Computed values

compound, space group, case, method, remark, result, expt.
tantalum iron silicide TaFeSi, No. 62, "W on the Ta site, sublattice concentration 1/8", r2SCAN, -, cell length a 6.131 Å; cell length b 3.711 Å; unit-cell edge length c 6.886 Å; average distance from the dopant site to its 16 nearest neighbors 2.864 Å; per-atom volume change ΔV/V_0 -0.795 %, -
molybdenum aluminum carbide Mo3Al2C, No. 213, -, PBEsol, -, cell length a 6.821 Å, "a = 6.862 Å (β-Mn type, polycrystal, powder x-ray diffraction)"
AgGa3As2Se2, P-4m2, "In substituting for Ga (next to 2 As and 2 Se), 1 in 12", r2SCAN, -, cell length a 4.019 Å; unit-cell edge length c 11.99 Å; average distance from the dopant site to its 4 nearest neighbors 2.601 Å; per-atom volume change ΔV/V_0 1.471 %, -
iron germanide Fe3Ge, No. 221, "In on the Fe site, sublattice concentration 1/24", PBEsol, -, cell length a 3.609 Å; average distance from the dopant site to its 12 nearest neighbors 2.648 Å; per-atom volume change ΔV/V_0 2.103 %, -
As2Ba2Ca2O, No. 139, -, r2SCAN, -, cell length a 4.711 Å; unit-cell edge length c 17.00 Å, -
Ru-Co compound RuCo3, No. 164, -, r2SCAN, -, cell length a 2.575 Å; unit-cell edge length c 16.15 Å; density 9.947 g/cc; mean distance to the closest neighbouring atom 2.473 Å; minimum nearest-neighbour distance 2.438 Å, -
As2Ge2Te5, No. 164, "Cd on the Ge site, 12.5% Cd doping", r²SCAN+rVV10, -, cell length a 4.117 Å; unit-cell edge length c 16.79 Å; average distance from the dopant site to its 6 nearest neighbors 2.977 Å; per-atom volume change ΔV/V_0 -0.376 %, -
antifluorite Mg2Si, -, "Pt on the Mg site, sublattice concentration 1/16", r2SCAN, -, cell length a 6.270 Å; average distance from the dopant site to its 4 nearest neighbors 2.606 Å; per-atom volume change ΔV/V_0 -2.709 %, -
cerium silver arsenide CeAgAs2, No. 129, -, PBEsol, -, cell length a 4.034 Å; unit-cell edge length c 9.972 Å; density 8.144 g/cc; mean distance to the closest neighbouring atom 2.829 Å; minimum nearest-neighbour distance 2.738 Å, "a = 4.078, c = 10.526 Å (diffraction)"
ZrSi2C3, Pmm2, -, r2SCAN, -, cell length a 3.222 Å; cell length b 9.812 Å; unit-cell edge length c 4.647 Å, -
Cs4AsI, R-3m, "Ge substituting for As, 1 in 4", r2SCAN, -, cell length a 6.401 Å; average distance from the dopant site to its 8 nearest neighbors 3.780 Å; per-atom volume change ΔV/V_0 1.450 %, -
Sr-Fe-Ga compound Sr2FeGa3, No. 194, "Al on the Fe site, sublattice concentration 1/6", PBEsol, not the ground state, cell length a 5.880 Å; unit-cell edge length c 8.511 Å; average distance from the dopant site to its 6 nearest neighbors 2.744 Å; per-atom volume change ΔV/V_0 0.814 %, -